Calculated properties

crystal	symmetry	case	lab value	method	remark	result
ordered Cs0.5K0.5Br0.5I0.5	R3m	-	-	PET-OMat-S (machine-learned potential)	without LO-TO splitting	top zone-centre optical mode 102 cm⁻¹
Pb3Sn2Si3	Cmm2	-0.5% isotropic strain within the (001) plane	-	PBEsol	-	volume 30.5 Å³/atom
Zn3Cd4S6Se	R3m	-0.5% isotropic strain within the (0001) plane	-	Stillinger-Weber (force field)	-	energy difference ΔE with respect to the unstrained lattice 0.530 meV/atom; half-trace of the in-plane stress tensor (compression negative) -0.748 GPa
CdPt2B	P-3m1	-	-	vdW-DF-cx	-	electronic density of states near the Fermi level (within about 0.2 eV) 0.230 states/eV per atom; average Fermi velocity 6.713 10⁵ m/s
Cs4Sr4P2BiAs	I4mm	-	-	LDA	-	ΔH_mix relative to Cs2Sr2PAs (P4mm) and Cs2Sr2PBi (P4mm) 3.287 meV/atom
W5TiSb2	P-4m2	-	-	r²SCAN	-	ΔE_f 0.25 eV per atom
Ti6N2O	P-31m	-	-	HSE06	-	calculated band gap E_g 0.00 eV
HfGe2	Fddd	-	HfGe2 (Cmcm): volume = 18.03 Å³/atom (diffraction)	PET-OMat-S (machine-learned potential)	-	volume 17.9 Å³/atom
V3CN2	Immm	-	-	PET-OMat-S (machine-learned potential)	-	minimum optical phonon frequency ω_min at the Γ point (imaginary modes negative) 129.4 cm⁻¹
V2W3C2N3	P-6m2	-	-	PBEsol	-	incompressibility 373 GPa
CaPdCuZn	R3m	-	-	HSE06	-	electronic density of states near the Fermi level (within about 0.2 eV) 0.344 states/eV per atom; average Fermi velocity 9.386 10⁵ m/s
KNO3	R3m	-0.5% isotropic strain within the (10-10) plane	-	r²SCAN	-	energy difference ΔE with respect to the unstrained lattice 0.241 meV/atom; half-trace of the in-plane stress tensor (compression negative) -0.153 GPa
Cs2HgPbSe4	I-4	-	-	SOGGA11	-	C13 10.17 GPa; C33 16.23 GPa; C44 7.80 GPa; Voigt-Reuss-Hill Poisson ratio ν_VRH 0.322; isotropic aggregate V_P 2.182 km s⁻¹; aggregate shear-wave velocity V_S 1.119 km s⁻¹
Ti3Pb	Cmcm	-	-	BEEF-vdW	-	volume 18.7 Å³/atom
Au2GdSi2	I4/mmm	-	-	PBEsol+SOC	-	electronic density of states near the Fermi level (within about 0.2 eV) 0.402 states/eV per atom; largest single-site spin moment (m_max) 6.696 Bohr magnetons; maximum on-site orbital magnetic moment (absolute value) 0.131 Bohr magnetons
m-NbLaO4	-	biaxially strained by +2.4% in the (001) plane, cell otherwise fixed	unstrained NbLaO4 (C2/c): static permittivity = 19.3 (powder, microwave dielectric measurement)	r²SCAN	-	ε(0) 19.0
ordered AgScS1.5Se0.5	C2	-	-	PET-MAD-S 1.6 (machine-learned potential)	-	ΔE_f -1.27 eV per atom
GaAlN2	Pmmn	-	-	PET-MAD-S 1.6 (machine-learned potential)	-	direction-averaged lattice contribution to the thermal conductivity at 300 K 14.82 W/(m K); average lattice thermal conductivity of the isotopically pure crystal at 300 K 14.89 W/(m K)
Al4AsSbBi2	P2/m	-	-	HSE06	-	volume 23.2 Å³/atom
Sr2LaTaO6	C2/m	-	-	HSE06	-	calculated band gap E_g 5.14 eV
GaRuMg	Pmmm	biaxially strained by +2.4% in the (100) plane, cell otherwise fixed	-	SG4	-	minimum optical phonon frequency ω_min at the Γ point (imaginary modes negative) 136.5 cm⁻¹
LaCd2S3	P-3m1	-	-	PET-OMat-S (machine-learned potential)	doubtful: it relaxed to a cell whose proportions differ from the given one's by over 8%	volume 24.6 Å³/atom
Al2Ag2Mg	C2/m	+1.2% isotropic strain within the (001) plane	-	LDA	doubtful	energy difference ΔE with respect to the unstrained lattice 1.361 meV/atom
SnPb3Se4	R-3m	-	-	r²SCAN	-	lattice parameter a 4.340 Å; length of lattice vector c 42.55 Å; mass density 7.579 g/cc; average nearest-neighbor distance ⟨d_NN⟩ 3.061 Å; shortest Sn nearest-neighbour distance 3.025 Å; distance from Sn to its farthest first-shell neighbor 3.025 Å
ZrTiV10	C2/m	-	-	LDA	doubtful: it includes the strain energy of another functional's geometry	ΔE_f 0.12 eV per atom
BiFrCl6	R-3	-	-	SOGGA	doubtful	average electron effective mass 1.03 m₀
Rb2AuCl	Cmcm	+2.4% uniaxial strain along [010]	-	PET-OMAD-S (machine-learned potential)	without LO-TO splitting	top zone-centre optical mode 130 cm⁻¹
AuBi3O6	P2/m	-	-	PBEsol+U	doubtful	directional harmonic mean hole mass ⟨1/m_h*⟩⁻¹ 1.369 m₀
Re2SrBa2O8	R-3m	-	-	HSE06	not the ground state	ΔE_f -2.12 eV per atom
NiCoZrHf	Amm2	-	-	r²SCAN	-	electronic density of states near the Fermi level (within about 0.2 eV) 0.790 states/eV per atom; average Fermi velocity 2.961 10⁵ m/s
BaSrH3Cl	C2/m	-	-	r²SCAN	-	average electron effective mass 0.58 m₀
Ge3Ga3Sb3SeS2	P31m	-	-	rVV10	-	ΔE_f -0.25 eV per atom